First-principles data

arsenic trisulfide (As₂S₃) (space group Pmn2₁, #31); r²SCAN+rVV10; formation energy per atom -0.15 eV per atom [measured: As2S3 (orpiment, P21/c): formation enthalpy = -88.7 kJ/mol (single crystal, 298 K)]
ScYLi₂C₂ (space group P4̄m2, #115); HSE; theoretical direct gap E_g^dir 1.27 eV
YAlTeO6 (space group P312), (10-10) surface; r²SCAN; surface formation energy 1.50 J m-2
AuCo₄Cu₃O₈ (space group P6̄m2, #187); r²SCAN+U; shear elastic modulus 75 GPa; modulus of elasticity 200 GPa
ordered LuI₀.₅Br₂.₅ (space group F222, #22); r²SCAN, Reuss's bound at 300 K; r2SCAN Reuss-averaged bulk modulus at 300 K 6.7 GPa
WTi₅O₁₃ (space group P1̄, #2); HSE; atomic volume 10.5 Å³/atom
Pd₃MgO₆ (space group Cmmm, #65), element: Mg; harmonic phonons in HSE06 (as a correction to r²SCAN's); HSE06-calculated single-axis √⟨u²⟩ of Mg at T = 0 K 0.059 Å; HSE06-calculated single-axis √⟨u²⟩ of Mg at T = 298 K 0.096 Å
InBa₄O (space group Cmcm, #63); r²SCAN; hyperbolic window width ΔE 0.00 eV; C* value in CIELAB colour space 7; lightness L* 71; color coordinate a* 1; b* value 7; solar absorptivity of a planar surface 53 %
TiGeSi (space group C2/c, #15); r²SCAN; bulk modulus B 135 GPa
ordered Hf₀.₅Ti₀.₅O₂ (space group Cmmm, #65); r²SCAN+U; formation energy per atom -3.55 eV per atom [measured: HfTiO4 (orthorhombic alpha-PbO2 type, disordered, Pbcn): formation enthalpy = -2034 kJ/mol (powder, 298 K, oxide-melt solution calorimetry with tabulated oxide enthalpies)]
rock salt gallium nitride (space group Fm3̄m, #225); HSE; theoretical direct gap E_g^dir 4.22 eV; theoretical energy gap including spin-orbit interaction 1.94 eV; volumetric mass density 7.46 g/cm³; signed distance to the hull of all other phases (positive above) 476 meV atom⁻¹ [measured: GaN (P63mc): band gap = 3.34 eV; GaN (phase not stated): band gap = 3.5 eV (direct, at low temperature); GaN (wurtzite, P63mc): density = 6.15 g/cm³]
NO₃CBF₄ (space group P2₁/m, #11); the Bethe-Salpeter equation for an X-ray absorption spectrum (on r²SCAN's bands); N K-edge XANES first-peak cross section (BSE) 17.19 Mb
Y2(CN2)3 (space group C2/m); HSE; magnetic moment per atom 0.00 Bohr magnetons per atom
PbTl₄Hg₃ (space group Im3̄m, #229); r²SCAN, intrinsic part, bands filled at 300 K; σ_SH (r2SCAN) -121 ħ/e S/cm; SHC for spin along the spin-current direction (r2SCAN) 0 ħ/e S/cm
Hg2ZnIn6P5S4 (space group I-4m2); r²SCAN+rVV10; atomic volume 25.2 Å³/atom
Ag₃SeS₂ (space group I4̄m2, #119); r²SCAN; volumetric mass density 5.49 g/cm³; signed distance to the hull of all other phases (positive above) 214 meV atom⁻¹; cohesion energy 2.72 eV per atom; D(E_F) 0.91 per eV per atom
Sc3HfN4 (space group Pm-3m); r²SCAN; formation energy per atom -2.17 eV per atom
SnZr₂PbSe₆ (space group R3̄, #148); r²SCAN; atomic volume 30.7 Å³/atom
ordered In₀.₂₅Ga₀.₇₅N (space group P6₃mc, #186); r²SCAN; formation energy per atom -0.47 eV per atom
C54 titanium disilicide; r²SCAN; theoretical bandgap energy 0.00 eV [measured: band gap = 0 eV (face-centred orthorhombic, a metal, no gap)]
LiZnPSe4 (space group I-4); at 0 K, r²SCAN+rVV10; largest clamped electro-optic coefficient 4.43 pm/V; clamped Pockels figure of merit n³r maximised over direction 58.0 pm/V; largest clamped electro-optic figure of merit n³r/ε with ε along the field 7.17 pm/V
RhScLiH₆ (space group F4̄3m, #216); r²SCAN; formation energy per atom -0.48 eV per atom
Sc2TeS2 (space group Immm), temperature: 300, bands: hse06, carriers: electrons, doping: 19; strained cells' stresses (r²SCAN+rVV10); P-wave modulus (AMSET input) 103 GPa
Tl₃CsBr₄ (space group Pm3̄m, #221), temperature: 600, bands: hse06, doping: 21; Boltzmann transport at a constant relaxation time (r²SCAN's bands fitted to HSE06's, with spin-orbit coupling); maximum p-type power factor at 600 K (τ = 10 fs) 22.6 μW/(cm K²); maximum p-type power factor along the best axis at 600 K (τ = 10 fs) 22.6 μW/(cm K²); peak σS² along the most favourable axis relative to σS² along the least favourable axis at equal p-type doping (600 K) 1.0
PbGa4Ge3Sb4O24 (space group Pmm2), temperature: 300, bands: hse06, carriers: electrons, doping: 19; AMSET (r²SCAN's bands fitted to HSE06's, with spin-orbit coupling); AMSET electron drift mobility at T = 300 K 262 cm²/Vs; electron mobility μ_e at 300 K along the second-highest-mobility axis (AMSET) 245 cm²/Vs; relative contribution of polar optical phonons to electron scattering in the pure crystal at 300 K 95 %; Fröhlich scattering rate for electrons in the pristine material at 300 K 25.3 per ps; μ_n from AMSET at 300 K and 10¹⁹ electrons/cm³ 180 cm²/Vs; electrical conductivity σ calculated with AMSET for 10¹⁹ cm⁻³ electron doping at 300 K 289 S/cm
Mo₂TiC₂ (space group Cmcm, #63); r²SCAN; shear elastic modulus 128 GPa; modulus of elasticity 335 GPa
KMn2HTe2 (space group P4/mmm); HSE; theoretical direct gap E_g^dir 1.48 eV
MnRh2O4 (space group Fd-3m), (111) surface; r²SCAN; surface formation energy 1.54 J m-2
SnIn₂CdP₄ (space group I4̄2m, #121), temperature: 300; r²SCAN+rVV10; c-axis lattice thermal conductivity at 300 K from the Boltzmann transport equation with r2SCAN 26.18 W/m-K
Be₂ZnTe₃ (space group P3m1, #156); HSE; theoretical direct gap E_g^dir 3.33 eV
Zn₃SbTe₂ (space group P3m1, #156), start: r²SCAN; G0W0 from r²SCAN; quasihole lifetime at 2 eV from one-shot GW 3.0 fs; G0W0 hole inelastic mean free path at 2 eV 1.4 nm; G₀W₀ IMFP for 5 eV electrons 2.1 nm
BeOsSi (space group Fdd2, #43); r²SCAN; atomic volume 11.3 Å³/atom